Computed values

- WTi2VS8 (Cmm2): LDA volume 17.7 Å³ per atom
- PtPdSi2 (#26), -1% uniaxial strain along [001]: PET-MAD-S 1.6 (machine-learned potential) volume 14.9 Å³ per atom
- WMoS2Te2 (#187): PET-OMat-S+D3(BJ) (machine-learned potential) elastic constant C44 21.05 GPa, Poisson's ratio (Hill average) 0.233
- W2SnReS8 (#156): PBE+D3(BJ) density 6.957 g/cm³, mean distance to the nearest neighbour 2.446 Å, lattice constant a 3.279 Å, lattice constant c 23.81 Å, mean distance from the Sn site to its 6 nearest neighbours 2.524 Å
- Hg2PBr (#160), +3% biaxial strain in the (0001) plane: PBE+D3(BJ) volume 31.0 Å³ per atom
- ZnGeN2 (#160), on the lattice of ZnSiN2: PBE+D3(BJ) lowest optical phonon at the zone centre (negative if imaginary) 100.5 cm⁻¹
- Ca6MgTl (#166), +3% biaxial strain in the (0001) plane: r²SCAN calculated band gap 0.00 eV
- Y3LuO6 (#146), +3.6% biaxial strain in the (0001) plane, other dimensions held: HSE06@PBE calculated band gap 5.62 eV
- Ag2NiGeTe4 (#121): PET-OMat-S (machine-learned potential) formation energy 0.10 eV per atom
- BaCaHf2O6 (#123): MACE-MPA-0 (machine-learned potential) (remark: without LO-TO splitting) highest zone-center phonon 810 cm⁻¹
- SnSi5 (#38): PET-MAD-S 1.6 (machine-learned potential) bulk modulus 77 GPa
- La2Mn2RhSi5 (Ibam): PBE magnetic moment 0.41 μB per atom
- In2AsBi (P-4m2): PBEsol volume 25.6 Å³ per atom
- Ba2SbPO6 (#225): PBE hole mass (harmonic mean over directions) 0.940 m_e
- WPCl (#187): PBE+D3(BJ) density 8.188 g/cm³, mean distance to the nearest neighbour 2.503 Å, lattice constant a 3.012 Å, lattice constant c 12.92 Å, mean distance from the Cl site to its 3 nearest neighbours 2.526 Å
- PbSiCSn (Pmn21): MACE-MPA-0 (machine-learned potential) volume 21.3 Å³ per atom
- Mg2CdGe3O6 (#8), at 6 GPa: PET-OMAD-S (machine-learned potential) volume 12.2 Å³ per atom
- zinc-blende GaN (#216), at 1.5 GPa: PBE lattice constant a 4.536 Å, density 5.959 g/cm³, mean distance to the nearest neighbour 1.964 Å, shortest distance from Ga to its first shell of neighbours 1.964 Å, longest distance from Ga to its first shell of neighbours 1.964 Å, change in volume -0.865 %; vs experiment: GaN (3C, F-43m) at ambient pressure: a = 4.52 Å (298 K); GaN (zincblende, F-43m) at ambient pressure: density = 6.095 g/cm³
- CaFe2PAs (#107): LAK calculated band gap 0.00 eV
- Li3Ni3AgO8 (#166): PBEsol lattice constant a 5.841 Å, lattice constant c 14.18 Å, density 5.147 g/cm³, mean distance to the nearest neighbour 1.953 Å, shortest distance from Ag to its first shell of neighbours 2.099 Å, longest distance from Ag to its first shell of neighbours 2.099 Å
- ZrGeO4 (#11), at 6 GPa: PBEsol (remark: doubtful: it relaxed to a cell whose proportions differ from the given one's by over 8%) volume 10.7 Å³ per atom; vs experiment: ZrGeO4 (I41/a) at ambient pressure: volume = 10.41 Å³/atom (diffraction)
- CoPtCu (#156): optB88-vdW (remark: not the ground state) formation energy 0.05 eV per atom
- BaTi2O5 (C2/m), -1.5% biaxial strain in the (001) plane: PBE hole mass (harmonic mean over directions) 4.702 m_e, energy relative to the unstrained cell 4.235 meV/atom, mean in-plane stress, positive in tension -3.363 GPa
- BaSrCu2O4 (Amm2): MACE-MPA-0 (machine-learned potential) shear modulus (Hill average) 35.06 GPa, Young's modulus (Hill average) 92.51 GPa
- KLaC2O6 (#8), -1.5% biaxial strain in the (001) plane: AM05 volume 13.4 Å³ per atom
- Ga2O3 (#60): PBEsol (remark: doubtful) hole mass (harmonic mean over directions) 1.918 m_e
- LaYO3 (#156): MACE-MPA-0+D3(BJ) (machine-learned potential) volume 14.9 Å³ per atom
- Pb3Sn2HgS6 (#99), at 0.5 GPa: PBEsol calculated band gap 0.00 eV
- Zr2SeTe3 (#187), P3m1 order with 15% unlike pairs: PBE+D3(BJ) formation energy -0.86 eV per atom
- Ba2SrTi3O9 (P-3m1): SevenNet-l3i5 (machine-learned potential) formation energy -3.10 eV per atom
- SnGe (#166): PBE density 5.291 g/cm³, mean distance to the nearest neighbour 2.595 Å, lattice constant a 4.396 Å, lattice constant c 21.53 Å, mean distance from the Sn site to its 4 nearest neighbours 2.740 Å
- AlSb (Cm), started as P1: WC density of states within about 0.2 eV of the Fermi level 0.476 states/eV per atom